Relaxed structures from a DFT study of Pd on Zn's site in ZnSe (F-43m)

They can include metastable forms and reference structures, such as a clean host or a free molecule. Learned potentials proposed many of the starting structures, and made any amorphous part.

A periodic cell (PdSe27Zn26, atomic moments summing to 1.6 μB), relaxed in r2SCAN with forces of up to 0.13 eV/Å left:
54
Lattice="-8.4998 0 8.4998 0 8.4998 8.4998 -8.4998 8.4998 0" pbc="T T T"
Zn -2.832 0.022 2.835
Zn -5.67 2.841 2.828
Zn -2.816 5.624 2.818
Zn -8.493 5.696 2.829
Zn -5.6 8.45 2.901
Zn -8.476 11.322 2.85
Se -4.247 4.231 4.252
Se -7.072 7.058 4.28
Se -9.908 9.911 4.262
Zn -2.898 8.457 5.6
Zn -5.668 0.022 5.665
Zn -5.678 5.623 5.686
Zn -11.332 5.673 5.667
Zn -8.494 8.498 5.675
Zn -11.328 11.341 5.673
Se -7.095 4.197 7.097
Se -9.909 7.07 7.091
Se -4.272 7.062 7.077
Se -12.741 9.91 7.091
Se -7.083 9.917 7.086
Se -9.912 12.756 7.086
Pd -8.501 0.195 8.5
Zn -8.5 5.648 8.5
Zn -14.175 5.696 8.506
Zn -2.822 5.698 8.493
Zn -11.327 8.498 8.504
Zn -5.671 8.5 8.496
Zn -14.153 11.319 8.524
Zn -8.498 11.346 8.501
Se -9.902 4.197 9.905
Se -12.722 7.059 9.926
Se -7.089 7.072 9.91
Se -9.914 9.918 9.915
Se -4.254 9.912 9.911
Se -12.735 12.765 9.916
Se -7.083 12.756 9.918
Se -9.903 15.607 9.911
Se -15.455 9.898 10.048
Zn -5.67 5.672 11.329
Zn -8.504 8.5 11.325
Zn -11.331 11.344 11.328
Se -9.923 7.061 12.724
Se -12.751 9.938 12.749
Se -7.089 9.913 12.741
Se -9.92 12.768 12.732
Se -12.75 15.584 12.749
Se -15.582 12.767 12.766
Zn -8.529 11.327 14.145
Zn -8.506 5.699 14.174
Zn -14.171 11.345 14.169
Se -10.046 9.912 15.449
Se -12.767 12.768 15.581
Se -15.59 15.609 15.596
Zn -11.35 11.326 16.968

A periodic cell (PdSe27Zn26, charge +2), relaxed in r2SCAN:
54
Lattice="-8.4998 0 8.4998 0 8.4998 8.4998 -8.4998 8.4998 0" pbc="T T T"
Zn -2.819 5.58 2.804
Zn -8.489 5.714 2.827
Zn -2.881 0.085 2.858
Zn -5.554 8.382 2.947
Zn -8.506 11.303 2.862
Se -4.263 4.212 4.24
Se -7.082 7.042 4.295
Se -9.914 9.899 4.279
Zn -5.643 0.086 5.62
Zn -2.948 8.393 5.552
Zn -2.831 2.862 5.67
Zn -5.7 5.58 5.681
Zn -11.332 5.674 5.668
Zn -8.499 8.486 5.694
Zn -5.692 11.335 5.676
Se -7.117 4.153 7.1
Se -9.912 7.048 7.089
Se -4.311 7.047 7.064
Se -12.722 9.9 7.087
Se -7.101 9.919 7.082
Se -9.913 12.771 7.086
Pd -8.499 0.21 8.5
Zn -8.508 5.633 8.493
Zn -14.173 5.713 8.516
Zn -2.845 5.711 8.455
Zn -11.308 8.486 8.501
Zn -5.711 8.489 8.482
Zn -14.147 11.299 8.494
Zn -8.507 11.35 8.494
Zn -2.876 11.304 8.487
Se -9.898 4.154 9.885
Se -12.704 7.041 9.921
Se -7.104 7.052 9.898
Se -9.919 9.918 9.899
Se -4.295 9.903 9.895
Se -12.743 12.756 9.909
Se -7.105 12.782 9.897
Se -9.909 15.679 9.887
Se -15.45 9.781 10.055
Zn -5.687 5.673 11.312
Zn -8.519 8.49 11.29
Zn -11.327 11.335 11.306
Zn -5.697 11.365 11.304
Se -9.935 7.046 12.691
Se -12.755 9.946 12.745
Se -7.105 9.904 12.706
Se -9.932 12.759 12.722
Se -12.76 15.57 12.741
Se -15.587 12.757 12.76
Zn -8.517 11.307 14.119
Zn -8.54 5.711 14.155
Se -10.054 9.79 15.444
Se -12.774 12.758 15.571
Se -15.61 15.678 15.592

A periodic cell (PdSe27Zn26, charge -2), relaxed in r2SCAN with forces of up to 0.12 eV/Å left:
54
Lattice="-8.4998 0 8.4998 0 8.4998 8.4998 -8.4998 8.4998 0" pbc="T T T"
Zn -5.669 2.838 2.831
Se -7.075 7.074 4.249
Se -4.242 4.252 4.258
Se -9.916 9.916 4.25
Zn -5.671 5.68 5.687
Zn -8.493 8.505 5.652
Zn -11.319 11.337 5.681
Se -7.072 4.231 7.092
Se -9.911 7.077 7.09
Se -4.23 7.074 7.092
Se -12.751 9.915 7.084
Se -7.074 9.916 7.088
Se -9.911 12.764 7.089
Pd -8.484 0.185 8.512
Zn -8.495 5.648 8.505
Zn -11.348 8.506 8.507
Zn -5.638 8.506 8.502
Zn -8.496 11.363 8.503
Zn -14.172 11.319 8.556
Zn -11.286 14.213 8.572
Se -9.909 4.231 9.927
Se -12.751 7.073 9.923
Se -7.077 7.08 9.922
Se -9.912 9.916 9.925
Se -4.234 9.917 9.93
Se -12.731 12.761 9.922
Se -7.075 12.76 9.924
Se -9.897 15.596 9.923
Se -15.508 9.968 9.993
Zn -11.313 5.681 11.328
Zn -14.168 8.544 11.331
Zn -16.945 11.318 11.328
Zn -14.153 14.159 11.347
Zn -8.555 14.205 11.306
Zn -11.296 16.948 11.308
Zn -8.497 8.506 11.361
Zn -11.343 11.35 11.356
Se -9.907 7.074 12.769
Se -12.736 9.911 12.763
Se -7.069 9.915 12.764
Se -15.578 12.76 12.767
Se -9.908 12.754 12.751
Se -12.743 15.58 12.755
Zn -11.306 8.552 14.193
Zn -8.543 11.318 14.189
Zn -14.144 11.351 14.156
Zn -16.928 14.211 14.212
Zn -11.338 14.155 14.161
Zn -14.192 16.947 14.202
Se -9.96 9.965 15.537
Se -12.748 12.754 15.593
Se -15.578 15.594 15.599
Zn -14.195 14.205 16.943
Zn -11.309 11.318 16.955

A periodic cell (PdSe27Zn26, charge -1, atomic moments summing to 0.8 μB), relaxed in r2SCAN with forces of up to 0.15 eV/Å left:
54
Lattice="-8.4998 0 8.4998 0 8.4998 8.4998 -8.4998 8.4998 0" pbc="T T T"
Se -7.073 7.074 4.246
Se -9.911 9.907 4.237
Se -4.249 4.235 4.25
Zn -5.668 5.67 5.672
Zn -8.495 8.501 5.652
Zn -11.343 11.307 5.662
Zn -8.499 14.162 5.672
Se -7.081 4.244 7.085
Se -9.916 7.087 7.085
Se -4.237 7.075 7.076
Se -12.77 9.905 7.09
Se -7.076 9.909 7.08
Se -9.925 12.718 7.074
Pd -8.496 0.051 8.501
Zn -8.5 5.664 8.499
Zn -11.351 8.501 8.505
Zn -5.649 8.501 8.494
Zn -14.17 11.348 8.541
Zn -8.5 11.334 8.499
Zn -11.317 14.166 8.503
Zn -5.682 14.165 8.494
Se -9.916 4.245 9.918
Se -12.761 7.074 9.924
Se -7.082 7.087 9.917
Se -9.921 9.909 9.921
Se -4.229 9.906 9.912
Se -7.073 12.719 9.927
Se -12.739 12.767 9.925
Se -9.892 15.513 9.905
Se -15.517 9.984 9.994
Zn -11.333 5.671 11.327
Zn -5.658 5.682 11.339
Zn -14.169 8.54 11.334
Zn -8.505 8.502 11.348
Zn -11.341 11.345 11.341
Zn -5.659 11.308 11.337
Zn -16.963 11.353 11.336
Zn -8.501 14.162 11.326
Zn -11.284 16.969 11.287
Se -9.926 12.766 12.742
Se -9.924 7.073 12.755
Se -12.748 9.925 12.751
Se -7.087 9.907 12.765
Se -15.571 12.767 12.759
Se -12.748 15.608 12.751
Zn -11.328 8.541 14.166
Zn -14.157 11.346 14.159
Zn -8.537 11.351 14.165
Zn -11.342 14.18 14.159
Zn -14.216 16.967 14.211
Se -9.978 9.982 15.512
Se -12.757 12.766 15.576
Se -15.604 15.511 15.595
Zn -11.328 11.348 16.958

A periodic cell (PdSe27Zn26, charge +1, atomic moments summing to 0.8 μB), relaxed in r2SCAN with forces of up to 0.12 eV/Å left:
54
Lattice="-8.4998 0 8.4998 0 8.4998 8.4998 -8.4998 8.4998 0" pbc="T T T"
Zn -5.661 5.677 0.027
Zn -2.821 0.053 2.825
Zn -2.824 5.625 2.824
Zn -8.46 5.674 2.84
Zn -5.599 8.459 2.896
Se -4.245 4.216 4.25
Se -7.064 7.06 4.275
Se -9.894 9.906 4.258
Zn -2.887 8.469 5.601
Zn -5.672 0.051 5.668
Zn -5.666 5.627 5.674
Zn -11.326 5.687 5.665
Zn -0.029 5.677 5.658
Zn -8.484 8.493 5.678
Zn -11.33 11.331 5.667
Se -7.091 4.207 7.091
Se -9.906 7.072 7.087
Se -4.264 7.064 7.07
Se -12.74 9.902 7.099
Se -7.075 9.917 7.08
Se -9.912 12.737 7.082
Pd -8.496 0.11 8.498
Zn -8.497 5.657 8.497
Zn -2.825 5.686 8.464
Zn -11.318 8.491 8.508
Zn -5.673 8.495 8.487
Zn -14.149 11.338 8.508
Zn -8.496 11.332 8.498
Se -9.899 4.207 9.903
Se -12.723 7.059 9.926
Se -7.085 7.073 9.907
Se -9.915 9.915 9.915
Se -4.249 9.907 9.897
Se -7.077 12.736 9.915
Se -12.732 12.769 9.916
Se -9.874 15.58 9.898
Se -15.477 9.881 10.022
Zn -5.664 5.689 11.324
Zn -8.508 8.493 11.316
Zn -16.98 11.342 11.35
Zn -11.326 11.342 11.323
Zn -5.662 11.331 11.329
Se -9.924 7.06 12.723
Se -12.745 9.941 12.746
Se -7.095 9.905 12.738
Se -9.922 12.771 12.731
Se -12.745 15.601 12.747
Se -15.568 12.77 12.759
Zn -8.511 11.345 14.137
Zn -14.166 11.341 14.168
Se -10.01 9.898 15.468
Se -12.758 12.771 15.571
Se -15.605 15.578 15.605
Zn -11.344 11.341 16.975

A periodic cell (PdSe27Zn26, charge +1, atomic moments summing to 2.3 μB), relaxed in r2SCAN with forces of up to 0.11 eV/Å left:
54
Lattice="-8.4998 0 8.4998 0 8.4998 8.4998 -8.4998 8.4998 0" pbc="T T T"
Zn -2.846 2.854 0.035
Zn -5.639 5.651 0.028
Zn -5.667 2.85 2.833
Zn -0.036 2.857 2.848
Zn -2.841 5.671 2.84
Zn -2.86 0.05 2.859
Zn -8.474 5.651 2.861
Zn -5.649 8.485 2.851
Se -4.249 4.245 4.251
Se -7.084 7.085 4.258
Se -9.914 9.914 4.262
Zn -5.641 0.05 5.639
Zn -0.029 5.652 5.638
Zn -2.834 2.849 5.666
Zn -8.466 2.854 5.653
Zn -11.325 5.679 5.674
Zn -5.66 5.671 5.659
Zn -8.499 8.504 5.679
Zn -2.848 8.485 5.651
Zn -5.671 11.333 5.671
Se -7.08 4.258 7.082
Se -9.914 7.08 7.086
Se -4.258 7.086 7.085
Se -12.738 9.915 7.085
Se -7.082 9.916 7.083
Se -9.911 12.746 7.088
Zn -5.651 2.857 8.463
Zn -8.5 5.678 8.499
Zn -2.861 5.652 8.469
Zn -11.322 8.505 8.5
Zn -5.679 8.505 8.499
Zn -8.499 11.33 8.5
Pd -8.493 16.949 8.505
Se -9.917 4.26 9.919
Se -12.741 7.084 9.915
Se -7.084 7.08 9.916
Se -15.569 9.938 9.928
Se -9.916 9.916 9.917
Se -4.26 9.915 9.916
Se -12.756 12.741 9.924
Se -7.087 12.748 9.914
Se -9.968 15.542 9.966
Zn -5.675 5.68 11.324
Zn -8.5 8.506 11.32
Zn -11.328 11.332 11.329
Se -9.913 7.085 12.742
Se -7.084 9.915 12.74
Se -15.575 12.742 12.743
Se -12.747 9.924 12.752
Se -9.923 12.74 12.76
Se -12.749 15.574 12.75
Se -15.531 15.542 15.532
Se -9.921 9.93 15.58
Se -12.739 12.74 15.577

A periodic cell (PdSe27Zn26, charge -1, atomic moments summing to 0.8 μB), relaxed in r2SCAN with forces of up to 0.14 eV/Å left:
54
Lattice="-8.4998 0 8.4998 0 8.4998 8.4998 -8.4998 8.4998 0" pbc="T T T"
Zn -2.825 5.615 2.83
Zn -5.618 8.437 2.908
Zn -8.482 11.296 2.873
Se -4.27 4.226 4.268
Se -7.097 7.045 4.285
Se -9.941 9.902 4.282
Zn -2.913 8.443 5.618
Zn -5.712 5.615 5.707
Zn -8.515 8.492 5.681
Zn -11.333 11.345 5.701
Zn -5.682 11.344 5.68
Se -7.114 4.171 7.113
Se -4.291 7.045 7.095
Se -9.928 7.054 7.104
Se -12.753 9.901 7.091
Se -7.104 9.911 7.101
Se -9.923 12.775 7.104
Pd -8.523 0.414 8.523
Zn -8.518 5.623 8.514
Zn -11.351 8.492 8.517
Zn -5.686 8.494 8.51
Zn -2.873 11.296 8.477
Zn -8.516 11.36 8.514
Zn -14.165 11.291 8.554
Zn -11.305 14.229 8.559
Se -9.921 4.175 9.921
Se -12.74 7.039 9.934
Se -7.107 7.057 9.925
Se -9.929 9.91 9.927
Se -4.287 9.906 9.939
Se -12.745 12.761 9.923
Se -7.105 12.777 9.922
Se -9.924 15.667 9.921
Se -15.446 9.923 10.098
Zn -8.521 8.493 11.347
Zn -11.352 11.343 11.343
Zn -5.709 11.344 11.333
Zn -14.179 14.152 11.349
Zn -8.567 14.231 11.299
Zn -11.351 16.974 11.343
Se -9.931 7.045 12.746
Se -9.93 12.761 12.737
Se -12.767 9.923 12.763
Se -7.094 9.898 12.755
Se -15.601 12.758 12.783
Se -12.764 15.563 12.759
Zn -8.56 11.296 14.156
Zn -16.962 14.226 14.222
Zn -11.356 14.151 14.171
Zn -14.184 16.963 14.181
Se -10.094 9.929 15.441
Se -12.784 12.759 15.601
Se -15.606 15.656 15.605
Zn -14.223 14.226 16.959

A periodic cell (PdSe27Zn26, charge -2), relaxed in r2SCAN with forces of up to 0.13 eV/Å left:
54
Lattice="-8.4998 0 8.4998 0 8.4998 8.4998 -8.4998 8.4998 0" pbc="T T T"
Se -4.246 4.251 4.245
Se -7.08 7.07 4.234
Se -9.92 9.918 4.242
Zn -8.493 8.504 5.639
Zn -5.679 5.676 5.674
Zn -11.325 11.338 5.672
Se -7.074 4.229 7.082
Se -9.911 7.074 7.079
Se -4.237 7.068 7.081
Se -12.75 9.91 7.071
Se -7.076 9.916 7.077
Se -9.912 12.762 7.077
Pd -8.406 0.277 8.379
Zn -8.497 5.645 8.496
Zn -11.349 8.503 8.497
Zn -5.64 8.505 8.492
Zn -14.174 11.312 8.542
Zn -8.495 11.363 8.495
Zn -11.273 14.224 8.569
Se -9.915 4.229 9.916
Se -12.756 7.072 9.912
Se -7.077 7.075 9.913
Se -9.912 9.913 9.915
Se -4.24 9.916 9.923
Se -12.725 12.761 9.905
Se -7.078 12.764 9.914
Se -9.861 15.641 9.866
Se -15.509 9.977 9.992
Zn -11.319 5.678 11.314
Zn -14.173 8.54 11.32
Zn -8.498 8.503 11.349
Zn -16.95 11.323 11.324
Zn -5.676 11.337 11.322
Zn -11.341 11.35 11.347
Zn -14.147 14.155 11.335
Zn -8.576 14.218 11.279
Zn -11.28 16.945 11.281
Se -12.748 9.913 12.745
Se -9.898 12.753 12.737
Se -12.724 15.577 12.73
Se -9.912 7.071 12.755
Se -7.067 9.906 12.752
Se -15.578 12.76 12.754
Zn -14.147 11.351 14.145
Zn -11.333 14.148 14.149
Zn -11.328 8.535 14.166
Zn -8.528 11.301 14.187
Zn -16.936 14.205 14.195
Zn -14.175 16.941 14.177
Se -10.009 9.985 15.498
Se -12.759 12.761 15.58
Se -15.567 15.585 15.564
Zn -14.201 14.207 16.934
Zn -11.33 11.327 16.952

A periodic cell (PdSe27Zn26, charge -2), relaxed in r2SCAN with forces of up to 0.11 eV/Å left:
54
Lattice="-8.4998 0 8.4998 0 8.4998 8.4998 -8.4998 8.4998 0" pbc="T T T"
Se -4.258 4.256 4.24
Se -7.099 7.07 4.234
Se -9.937 9.918 4.246
Zn -8.502 8.507 5.641
Zn -2.873 8.493 5.643
Zn -2.832 2.849 5.671
Zn -5.686 5.691 5.663
Zn -8.462 2.708 5.8
Se -7.068 4.265 7.084
Se -9.921 7.074 7.076
Se -4.257 7.058 7.09
Se -12.745 9.911 7.06
Se -7.088 9.914 7.08
Se -9.92 12.765 7.079
Pd -8.133 0.668 8.039
Zn -5.729 2.771 8.498
Zn -8.505 5.657 8.495
Zn -11.348 8.509 8.492
Zn -5.655 8.506 8.494
Zn -2.89 11.35 8.488
Zn -8.502 11.364 8.496
Zn -11.276 14.228 8.587
Se -9.832 15.673 9.83
Se -9.926 4.233 9.911
Se -12.759 7.079 9.907
Se -7.081 7.07 9.917
Se -9.919 9.915 9.914
Se -4.264 9.913 9.94
Se -12.733 12.738 9.886
Se -7.092 12.772 9.913
Se -15.514 9.998 10.043
Zn -11.33 5.676 11.311
Zn -14.18 8.519 11.327
Zn -8.501 8.508 11.339
Zn -16.984 11.342 11.349
Zn -5.699 11.345 11.322
Zn -14.138 14.14 11.322
Zn -8.616 14.213 11.283
Zn -11.272 16.933 11.263
Zn -11.338 11.368 11.358
Se -9.919 7.074 12.745
Se -12.769 9.913 12.739
Se -7.063 9.896 12.744
Se -12.71 15.562 12.717
Se -9.859 12.708 12.77
Se -15.587 12.771 12.762
Zn -11.317 14.125 14.132
Zn -14.161 11.348 14.152
Zn -16.953 14.213 14.199
Zn -14.162 16.946 14.161
Se -10.139 10.007 15.479
Se -15.57 15.607 15.549
Se -12.783 12.78 15.58
Zn -14.219 14.222 16.94

A periodic cell (PdSe64Zn63, atomic moments summing to 1.6 μB), relaxed in r2SCAN:
128
Lattice="-11.333 0 11.333 0 11.333 11.333 -11.333 11.333 0" pbc="T T T"
Zn -5.678 5.677 -0.001
Zn -2.821 0.012 2.821
Zn -2.819 5.63 2.82
Zn -8.503 5.673 2.829
Zn -11.329 8.529 2.824
Zn -5.652 8.475 2.833
Zn -11.303 14.15 2.845
Zn -8.423 11.302 2.912
Se -4.248 4.233 4.251
Se -7.079 7.072 4.254
Se -9.902 9.901 4.267
Se -12.74 12.742 4.254
Zn -5.667 0.007 5.666
Zn -11.333 5.678 5.654
Zn -5.665 5.654 5.667
Zn 0.001 5.677 5.677
Zn -14.163 8.507 5.667
Zn -8.499 8.476 5.681
Zn -2.832 8.477 5.654
Zn -11.324 11.33 5.672
Zn -5.667 11.307 5.666
Zn -14.159 14.164 5.669
Zn -8.494 14.168 5.672
Se -7.082 4.233 7.084
Se -9.916 7.059 7.099
Se -4.251 7.072 7.081
Se -12.744 9.912 7.089
Se -7.083 9.896 7.087
Se -15.58 12.747 7.086
Se -9.911 12.748 7.087
Se -12.747 15.583 7.088
Zn -2.91 11.308 8.421
Zn -8.512 0.012 8.511
Zn -8.512 5.63 8.514
Zn -17 8.508 8.502
Zn -11.332 8.492 8.504
Zn -5.677 8.477 8.502
Zn -14.163 11.333 8.503
Zn -8.496 11.329 8.498
Zn -16.998 14.164 8.507
Zn -11.33 14.168 8.502
Zn -14.161 17.007 8.505
Se -9.928 4.199 9.926
Se -12.746 7.066 9.92
Se -7.097 7.061 9.917
Se -15.577 9.913 9.922
Se -9.915 9.911 9.916
Se -4.262 9.904 9.903
Se -18.413 12.742 9.926
Se -12.747 12.748 9.919
Se -7.083 12.748 9.913
Se -15.577 15.582 9.918
Se -9.918 15.586 9.919
Se -12.748 18.43 9.917
Pd -11.334 0.192 11.332
Zn -11.333 5.641 11.333
Zn -5.656 5.676 11.334
Zn -19.844 8.531 11.337
Zn -14.162 8.492 11.333
Zn -8.503 8.493 11.332
Zn -2.82 8.533 11.33
Zn -16.996 11.329 11.341
Zn -11.333 11.331 11.333
Zn -5.668 11.331 11.325
Zn -14.164 14.168 11.336
Zn -8.5 14.168 11.33
Zn -11.333 17.014 11.333
Zn -19.824 14.148 11.363
Se -12.738 4.199 12.738
Se -15.567 7.059 12.75
Se -9.919 7.067 12.746
Se -7.087 9.914 12.745
Se -9.918 12.749 12.748
Se -4.25 12.744 12.74
Se -12.747 15.586 12.748
Se -7.086 15.583 12.749
Se -15.572 18.432 12.748
Se -12.718 21.283 12.726
Se -18.4 9.902 12.765
Se -12.75 9.911 12.75
Se -15.58 12.747 12.754
Se -18.4 15.592 12.754
Se -9.915 18.428 12.75
Se -21.134 12.723 12.869
Zn -11.334 8.492 14.162
Zn -5.667 8.508 14.163
Zn -14.168 11.328 14.168
Zn -8.502 11.334 14.163
Zn -16.994 14.168 14.172
Zn -11.336 14.168 14.165
Zn -5.667 14.165 14.158
Zn -19.829 17.001 14.169
Zn -14.162 17.012 14.162
Se -12.748 7.06 15.568
Se -15.58 9.896 15.581
Se -9.921 9.914 15.577
Se -12.754 12.748 15.581
Se -7.084 12.748 15.58
Se -18.374 12.757 15.625
Se -21.244 15.592 15.6
Se -15.579 15.594 15.576
Se -9.917 15.583 15.579
Se -18.414 18.42 15.584
Se -12.748 18.432 15.573
Se -15.576 21.255 15.576
Zn -8.502 8.507 16.997
Zn -11.341 11.331 16.995
Zn -14.173 14.17 16.992
Zn -8.506 14.165 16.997
Zn -17 17.004 16.999
Se -12.763 9.904 18.401
Se -9.925 12.743 18.413
Se -15.626 12.758 18.372
Se -18.421 15.594 18.421
Se -12.754 15.595 18.396
Se -21.25 18.432 18.426
Se -15.585 18.421 18.414
Se -18.423 21.255 18.422
Zn -11.336 8.533 19.843
Zn -17.006 14.17 19.825
Zn -11.367 14.152 19.817
Zn -19.837 17.012 19.837
Zn -14.171 17.001 19.827
Se -12.867 12.731 21.128
Se -15.601 15.595 21.245
Se -18.427 18.432 21.251
Se -21.276 21.283 21.279
Zn -14.178 14.151 22.63

A periodic cell (PdSe64Zn63, charge -2), relaxed in r2SCAN:
128
Lattice="-11.333 0 11.333 0 11.333 11.333 -11.333 11.333 0" pbc="T T T"
Se -4.248 4.248 4.25
Se -7.083 7.084 4.25
Se -9.916 9.91 4.236
Se -12.754 12.748 4.238
Zn -11.332 11.334 5.631
Zn -5.666 5.669 5.667
Zn -8.514 8.515 5.655
Zn -14.152 14.154 5.654
Se -7.084 4.248 7.086
Se -9.913 7.077 7.082
Se -4.248 7.084 7.086
Se -12.747 9.915 7.079
Se -7.078 9.912 7.082
Se -9.917 12.746 7.078
Se -15.584 12.75 7.083
Se -12.751 15.586 7.082
Zn -8.514 5.652 8.517
Zn -11.338 8.492 8.495
Zn -5.652 8.516 8.517
Zn -14.171 11.328 8.495
Zn -8.492 11.338 8.494
Zn -17.013 14.154 8.515
Zn -11.327 14.174 8.494
Zn -14.15 17.018 8.516
Se -9.913 4.229 9.917
Se -12.746 7.073 9.92
Se -7.079 7.079 9.916
Se -15.588 9.914 9.919
Se -9.914 9.912 9.916
Se -4.231 9.91 9.919
Se -18.429 12.748 9.914
Se -12.75 12.749 9.916
Se -7.075 12.746 9.919
Se -15.584 15.586 9.915
Se -9.917 15.588 9.918
Se -12.75 18.433 9.917
Pd -11.331 0.144 11.335
Zn -11.332 5.628 11.334
Zn -14.171 8.492 11.329
Zn -8.494 8.493 11.339
Zn -17.035 11.333 11.334
Zn -11.333 11.333 11.334
Zn -5.629 11.334 11.333
Zn -14.173 14.173 11.339
Zn -8.493 14.173 11.328
Zn -16.994 17.007 11.348
Zn -11.333 17.038 11.333
Zn -19.85 14.143 11.383
Zn -14.128 19.869 11.395
Se -9.918 7.073 12.749
Se -18.431 9.91 12.75
Se -7.076 9.915 12.749
Se -15.588 12.745 12.749
Se -12.748 15.588 12.749
Se -12.743 21.254 12.747
Se -12.75 4.23 12.754
Se -15.584 7.077 12.753
Se -12.75 9.912 12.752
Se -9.915 12.749 12.752
Se -4.235 12.748 12.755
Se -21.197 12.792 12.804
Se -18.397 15.6 12.754
Se -7.081 15.586 12.753
Se -15.589 18.409 12.755
Se -9.915 18.432 12.751
Zn -11.393 19.867 14.132
Zn -14.129 22.61 14.13
Zn -14.149 5.653 14.152
Zn -17.011 8.515 14.152
Zn -11.328 8.493 14.172
Zn -14.173 11.338 14.174
Zn -8.494 11.328 14.172
Zn -19.843 11.379 14.156
Zn -22.617 14.144 14.15
Zn -17.009 14.173 14.173
Zn -11.338 14.173 14.173
Zn -5.653 14.154 14.152
Zn -19.826 16.99 14.173
Zn -14.172 17.012 14.174
Zn -8.515 17.018 14.152
Zn -16.989 19.829 14.173
Se -12.751 7.078 15.587
Se -15.585 9.912 15.588
Se -9.917 9.915 15.59
Se -12.747 12.745 15.591
Se -18.398 12.755 15.601
Se -7.081 12.75 15.585
Se -21.245 15.6 15.602
Se -15.581 15.582 15.585
Se -9.914 15.586 15.586
Se -18.414 18.415 15.586
Se -12.753 18.408 15.592
Se -15.592 21.248 15.594
Zn -14.15 8.515 17.014
Zn -16.998 11.35 17.002
Zn -11.333 11.333 17.037
Zn -19.826 14.173 16.99
Zn -14.171 14.173 17.012
Zn -8.514 14.154 17.014
Zn -22.651 17.007 17.006
Zn -16.999 16.999 17
Zn -11.347 17.005 16.996
Zn -19.826 19.828 17.011
Zn -14.172 19.828 16.989
Zn -16.999 22.657 17
Se -12.747 9.91 18.435
Se -9.911 12.747 18.432
Se -15.596 12.754 18.403
Se -18.414 15.582 18.418
Se -12.751 15.598 18.402
Se -21.244 18.409 18.41
Se -15.583 18.413 18.416
Se -18.406 21.248 18.408
Zn -14.15 11.382 19.849
Zn -16.987 14.173 19.828
Zn -19.826 17.012 19.827
Zn -14.171 16.989 19.828
Zn -17.01 19.828 19.827
Zn -11.38 14.143 19.854
Zn -22.605 19.869 19.871
Zn -19.87 22.61 19.871
Se -12.797 12.792 21.204
Se -15.599 15.599 21.249
Se -18.407 18.408 21.246
Se -21.253 21.254 21.257
Zn -14.147 14.145 22.619
Zn -19.867 19.867 22.607
Zn -17.003 17.005 22.653

A periodic cell (PdSe64Zn63, charge -1, atomic moments summing to 0.8 μB), relaxed in r2SCAN:
128
Lattice="-11.333 0 11.333 0 11.333 11.333 -11.333 11.333 0" pbc="T T T"
Se -4.247 4.245 4.247
Se -9.908 9.914 4.24
Se -12.74 12.749 4.228
Se -7.083 7.077 4.25
Zn -11.329 11.335 5.641
Zn -14.159 14.148 5.649
Zn -11.334 5.675 5.661
Zn -5.667 5.662 5.666
Zn -8.503 8.509 5.66
Se -7.086 4.245 7.085
Se -9.912 7.083 7.081
Se -4.25 7.077 7.082
Se -12.746 9.919 7.077
Se -7.077 9.913 7.08
Se -15.586 12.745 7.082
Se -9.914 12.748 7.076
Se -12.753 15.573 7.074
Zn -8.508 5.662 8.508
Zn -11.334 8.5 8.495
Zn -5.656 8.51 8.505
Zn -14.169 11.33 8.498
Zn -8.493 11.338 8.493
Zn -17.021 14.147 8.508
Zn -11.329 14.168 8.493
Zn -14.169 16.988 8.498
Zn -11.33 19.828 8.503
Se -9.916 4.246 9.917
Se -12.749 7.084 9.917
Se -7.079 7.084 9.913
Se -15.59 9.919 9.92
Se -9.914 9.916 9.914
Se -4.234 9.915 9.909
Se -18.443 12.746 9.926
Se -12.75 12.75 9.916
Se -7.073 12.747 9.915
Se -15.594 15.573 9.914
Se -9.914 15.582 9.914
Se -12.757 18.396 9.906
Pd -11.328 0.039 11.332
Zn -17.005 5.675 11.33
Zn -11.333 5.654 11.333
Zn -5.661 5.676 11.335
Zn -14.172 8.5 11.331
Zn -8.495 8.5 11.334
Zn -17.028 11.334 11.337
Zn -11.333 11.334 11.333
Zn -5.638 11.335 11.328
Zn -14.174 14.168 11.337
Zn -8.492 14.168 11.328
Zn -11.333 17.009 11.332
Zn -14.149 19.833 11.338
Zn -8.515 19.831 11.326
Zn -19.842 14.179 11.376
Se -12.75 4.247 12.75
Se -9.916 7.084 12.749
Se -7.075 9.92 12.745
Se -4.223 12.747 12.74
Se -9.915 12.75 12.75
Se -15.584 18.415 12.748
Se -12.719 21.187 12.73
Se -15.587 7.084 12.753
Se -18.432 9.915 12.756
Se -12.752 9.916 12.752
Se -15.592 12.747 12.751
Se -21.191 12.817 12.821
Se -18.397 15.609 12.757
Se -12.752 15.582 12.751
Se -7.072 15.573 12.752
Se -9.908 18.396 12.759
Zn -14.108 22.633 14.111
Zn -14.16 5.663 14.157
Zn -17.011 8.51 14.16
Zn -11.332 8.5 14.171
Zn -14.174 11.338 14.172
Zn -8.497 11.331 14.167
Zn -19.835 11.377 14.167
Zn -5.647 14.148 14.157
Zn -22.626 14.187 14.165
Zn -17.005 14.177 14.173
Zn -11.337 14.168 14.172
Zn -19.826 17.009 14.172
Zn -14.168 17.01 14.168
Zn -8.498 16.989 14.167
Zn -16.989 19.838 14.166
Zn -11.336 19.829 14.16
Se -12.754 7.083 15.585
Se -15.588 9.914 15.586
Se -9.919 9.919 15.588
Se -12.752 12.748 15.59
Se -7.08 12.745 15.584
Se -18.399 12.759 15.601
Se -21.24 15.612 15.605
Se -15.583 15.591 15.583
Se -9.913 15.574 15.592
Se -18.41 18.43 15.586
Se -12.749 18.413 15.588
Se -15.569 21.261 15.57
Zn -11.333 5.676 17.005
Zn -14.163 8.509 17.006
Zn -16.999 11.345 17
Zn -11.337 11.335 17.023
Zn -8.508 14.148 17.016
Zn -19.826 14.177 16.994
Zn -14.172 14.177 17.004
Zn -16.999 17.008 17
Zn -19.832 19.837 17.008
Zn -14.166 19.837 16.99
Zn -17 22.657 16.999
Se -12.758 9.914 18.425
Se -9.925 12.748 18.438
Se -15.599 12.759 18.399
Se -18.415 15.591 18.417
Se -12.758 15.61 18.395
Se -21.248 18.412 18.41
Se -15.587 18.429 18.413
Se -18.428 21.26 18.428
Zn -14.163 11.377 19.833
Zn -16.993 14.177 19.826
Zn -11.374 14.183 19.835
Zn -19.831 17.01 19.83
Zn -14.172 17.008 19.827
Zn -17.01 19.837 19.833
Zn -19.892 22.631 19.887
Se -12.808 12.815 21.184
Se -15.601 15.608 21.242
Se -18.413 18.414 21.25
Se -21.277 21.181 21.266
Zn -14.158 14.18 22.623
